Computed values

According to DFT (PBEsol), Mn2C (space group I4/mcm) has a spin polarisation near the Fermi level of 0.26 % and a largest spin moment on one atom of 0.298 μB.
At the DFT-LDA level, HfTiBr3Cl3 (space group P31m) (1/1 superlattice) (remark: doubtful: the k-mesh, or the interpolation on it, may be too coarse) shows a spin polarisation near the Fermi level of 49.68 % and a largest spin moment on one atom of 0.517 μB.
At the MS-B86bl level, KDyO2 (space group R-3m) shows a spin polarisation near the Fermi level of -100 % and a largest spin moment on one atom of 4.758 μB.
At the TM level, NdReGe (space group P4/nmm) shows a spin polarisation near the Fermi level of 40.29 % and a largest spin moment on one atom of 2.987 μB.
At the r2SCAN+rVV10 level, Ti3Pb (space group Pm-3n) shows a spin polarisation near the Fermi level of -1.96 % and a largest spin moment on one atom of 0.914 μB.
According to DFT (PBEsol), BaSrNi6 (space group R-3m) (2/2 superlattice) (remark: doubtful) has a spin polarisation near the Fermi level of -2.69 %.
At the AM05 level, Sc6Ru4FeCo (space group P4/mmm) (1/1 superlattice) shows a spin polarisation near the Fermi level of -22.25 % and a largest spin moment on one atom of 1.696 μB.
According to DFT (PBEsol), Rh2Cu3Ni3 (space group Pmmm) (1 + 1 superlattice) has a spin polarisation near the Fermi level of -2.42 % and a largest spin moment on one atom of 0.072 μB.
At the MS2 level, IrCoGe (space group P4/nmm) shows a spin polarisation near the Fermi level of -57.57 % and a largest spin moment on one atom of 1.572 μB.
At the rMS-RPBEl level, Mn2Fe4SnSi (space group P4/mmm) (1/1 superlattice) (remark: doubtful: the average over energy may be far from the value at the Fermi level itself, and can even change the other way) shows a spin polarisation near the Fermi level of 87.84 %.
At the rev-vdW-DF2 level, HfTiBr6 (space group P-31m) (remark: doubtful: the k-mesh, or the interpolation on it, may be too coarse) shows a spin polarisation near the Fermi level of 50.60 % and a largest spin moment on one atom of 0.510 μB.
At the DFT (PBEsol) level, MnCo3 (space group P4/mmm) shows a spin polarisation near the Fermi level of -22.14 % and a largest spin moment on one atom of 2.809 μB. As measured, Co0.75Mn0.25 (alloy, Fm-3m) has an ordered moment of 0.6 μB (for Co, average moment).